Computed values

We ran PET-MAD-S 1.6 (machine-learned potential) on Nb<sub>2</sub>WMo<sub>2</sub> [C2/m] and found that its VRH shear modulus G is 72.93 GPa and its VRH Young's modulus is 190.4 GPa.
When SnGeSi2O8 [P1] is calculated with rigid-ion Morse (force field), the VRH shear modulus G is 18.63 GPa, the VRH Young's modulus is 16.35 GPa, the maximum phonon frequency at Γ (simulation cell) is 1062 cm⁻¹, the VRH Poisson's ratio is -0.561, the isotropic aggregate V<sub>P</sub> is 2.964 km/s and the transverse sound velocity v<sub>t</sub> of the polycrystalline aggregate is 2.444 km/s.
We ran MACE-MPA-0 (machine-learned potential) on Ca<sub>2</sub>SnO<sub>4</sub> [Pbam] and found that its VRH shear modulus G is 60.78 GPa, its VRH Young's modulus is 155.7 GPa, its VRH Poisson's ratio is 0.281, its isotropic aggregate V<sub>P</sub> is 6.573 km/s, its transverse sound velocity v<sub>t</sub> of the polycrystalline aggregate is 3.628 km/s and its Debye temperature Θ<sub>D</sub> from the average sound velocity is 505.4 K.
We ran MACE-MPA-0 (machine-learned potential) on Cd2Hg3Zn3S8 [P3m1] and found that its VRH shear modulus G is 18.52 GPa, its VRH Young's modulus is 49.88 GPa, its C<sub>11</sub> is 76.16 GPa, its C<sub>12</sub> is 42.58 GPa, its C<sub>13</sub> is 36.84 GPa and its C<sub>33</sub> is 104.9 GPa.
When Bi<sub>3</sub>SbS<sub>2</sub>Te<sub>4</sub> [Cm] is calculated with PET-OMat-S (machine-learned potential) (remark: doubtful: it relaxed to a cell whose proportions differ from the given one's by over 8%), the VRH shear modulus G is 6.11 GPa and the VRH Young's modulus is 15.61 GPa.
When Pd2Pt4Ge3 [Amm2] is calculated with PET-OMat-S (machine-learned potential), the VRH shear modulus G is 32.66 GPa, the VRH Young's modulus is 92.08 GPa, the maximum phonon frequency at Γ (simulation cell) is 240.2 cm⁻¹, the VRH Poisson's ratio is 0.409, the isotropic aggregate V<sub>P</sub> is 3.882 km/s and the transverse sound velocity v<sub>t</sub> of the polycrystalline aggregate is 1.520 km/s.
When SnCSi<sub>6</sub> [Pm] is calculated with GFN1-xTB (tight binding), the VRH shear modulus G is 42.60 GPa, the VRH Young's modulus is 111.5 GPa, the maximum phonon frequency at Γ (simulation cell) is 714.4 cm⁻¹, the VRH Poisson's ratio is 0.309, the Vickers hardness (empirical model) is 6.432 GPa and the isotropic aggregate V<sub>P</sub> is 7.040 km/s.
When Cu<sub>2</sub>GaAlO<sub>4</sub> [P-6m2] is calculated with DFT-PBE, the VRH shear modulus G is 67.61 GPa, the VRH Young's modulus is 177.6 GPa, the C<sub>11</sub> is 250.3 GPa and the C<sub>12</sub> is 76.86 GPa.
When BiSbSTe<sub>2</sub> [R3m] is calculated with PET-OMat-S+D3(BJ) (machine-learned potential), the VRH shear modulus G is 16.79 GPa, the VRH Young's modulus is 43.87 GPa, the C<sub>11</sub> is 67.22 GPa, the C<sub>12</sub> is 26.79 GPa, the C<sub>13</sub> is 27.82 GPa and the C<sub>33</sub> is 46.34 GPa.
When FePtPdNi [Pmmm] is calculated with EAM (force field), the VRH shear modulus G is 52.17 GPa, the VRH Young's modulus is 143.6 GPa and the VRH Poisson's ratio is 0.377.
Measurements on GaSb (F-43m) find a shear modulus of 34.2 GPa (isotropic average of measured elastic constants), a Young's modulus of 76 GPa (sphalerite), a C11 of 88.5 GPa (ZnS type, single crystal, adiabatic), a C12 of 40.4 GPa (ZnS type, single crystal, adiabatic), a C44 of 43.25 GPa and a Poisson's ratio of 0.248 (isotropic average of measured elastic constants). We ran DFT-PBE on zinc-blende GaSb (remark: doubtful) and found that its VRH shear modulus G is 18.74 GPa, its VRH Young's modulus is 49.42 GPa, its C<sub>11</sub> is 67.39 GPa, its C<sub>12</sub> is 34.24 GPa, its C<sub>44</sub> is 20.35 GPa and its VRH Poisson's ratio is 0.318.
In the lab, ScAlO3 (perovskite, Pnma) shows a shear modulus of 140 GPa (isotropic aggregate value). When ScAlO<sub>3</sub> [R3c] is calculated with MACE-MPA-0 (machine-learned potential), the VRH shear modulus G is 102.8 GPa, the VRH Young's modulus is 259.0 GPa, the C<sub>11</sub> is 367.7 GPa, the C<sub>12</sub> is 159.9 GPa, the C<sub>13</sub> is 91.52 GPa and the C<sub>33</sub> is 249.1 GPa.
When rock-salt SrSe [Fm-3m] is calculated with DFT-PBEsol, the VRH shear modulus G is 29.21 GPa, the VRH Young's modulus is 72.18 GPa, the C<sub>11</sub> is 106.9 GPa, the C<sub>12</sub> is 14.70 GPa, the C<sub>44</sub> is 21.34 GPa and the VRH Poisson's ratio is 0.235.
When ordered BeBr<sub>0.5</sub>Cl<sub>1.5</sub> [Cm] is calculated with PET-OMAD-S+D3(BJ) (machine-learned potential), the VRH shear modulus G is 7.62 GPa, the VRH Young's modulus is 19.04 GPa, the maximum phonon frequency at Γ (simulation cell) is 681.9 cm⁻¹, the excess enthalpy over a mechanical mixture of Ibam BeBr<sub>2</sub> and Ibam BeCl<sub>2</sub> is 1.844 meV atom⁻¹ and the VRH Poisson's ratio is 0.249.
We ran MACE-MPA-0 (machine-learned potential) on Ga<sub>4</sub>Al<sub>2</sub>AsP<sub>5</sub> [P1] and found that its VRH shear modulus G is 41.94 GPa, its VRH Young's modulus is 108.0 GPa, its maximum phonon frequency at Γ (simulation cell) is 403.1 cm⁻¹, its excess enthalpy over a mechanical mixture of Cc Ga<sub>2</sub>AlP<sub>3</sub> and Cc Ga<sub>2</sub>AlAs<sub>3</sub> is -1.213 meV atom⁻¹, its VRH Poisson's ratio is 0.287 and its Vickers hardness (empirical model) is 6.333 GPa.
When Hf<sub>3</sub>AlC [Cmcm] is calculated with PET-MAD-S 1.6 (machine-learned potential), the VRH shear modulus G is 87.71 GPa, the VRH Young's modulus is 213.5 GPa, the maximum phonon frequency at Γ (simulation cell) is 557.5 cm⁻¹, the VRH Poisson's ratio is 0.217, the isotropic aggregate V<sub>P</sub> is 4.682 km/s and the transverse sound velocity v<sub>t</sub> of the polycrystalline aggregate is 2.815 km/s.